First-principles data

PBEsol predicts that TaWIrCo5 (space group Amm2) has a DOS within ~0.2 eV of E_F of 0.869 states/eV per atom, a Hill shear modulus of 152.7 GPa, a modulus of elasticity (Hill average) of 392.6 GPa, a VRH Poisson's ratio of 0.286, a polycrystalline longitudinal sound velocity of 5.865 km/s and a polycrystalline shear wave velocity of 3.212 km/s.

PBEsol gives L21 Co2MnSi (under biaxial strain of -2.4% in the (001) plane) a DOS within ~0.2 eV of E_F of 0.332 states/eV per atom, an average band velocity magnitude at E_F of 4.755 10⁵ m/s, an electron spin polarization in an energy window around E_F of 75.46 %, a maximum atom-resolved spin moment of 2.811 μ_B, an energy relative to the unstrained structure of 12.86 meV per atom and a mean in-plane stress σ_∥ (positive = tensile) of -7.817 GPa. In the lab, unstrained Co2MnSi (Heusler, Fm-3m) shows an ordered moment of 3.57 μB (for Mn).

EAM (force field) gives hcp Ru (space group P6_3/mmc) a volume per atom of 13.6 Å³/atom. Measurements on it find a volume of 13.57 Å³/atom (diffraction).

PBEsol gives a two-dimensional crystal of CdBr2 a heat of formation of -1.01 eV per atom.

HSE06 gives B2 FeRh (space group Pm-3m) (remark: doubtful: it includes the strain energy of another functional's geometry) a heat of formation of -0.53 eV per atom.

HSE06 gives tetragonal RhTi2 (space group I4/mmm) (external pressure of 5 GPa) a computed E_gap of 0.00 eV. As measured, RhTi2 (phase not stated) at ambient pressure has a band gap of 0 eV (a metal, no gap).

LDA predicts that tetragonal Mg3BN3 (space group P4/mmm) (under biaxial strain of +1.5% in the (100) plane) has an energy relative to the unstrained structure of 4.625 meV per atom and a mean in-plane stress σ_∥ (positive = tensile) of 4.790 GPa.

r²SCAN+rVV10 predicts that monoclinic Pb3O4 (space group P2_1/c) has a bulk modulus B_0 of 29 GPa.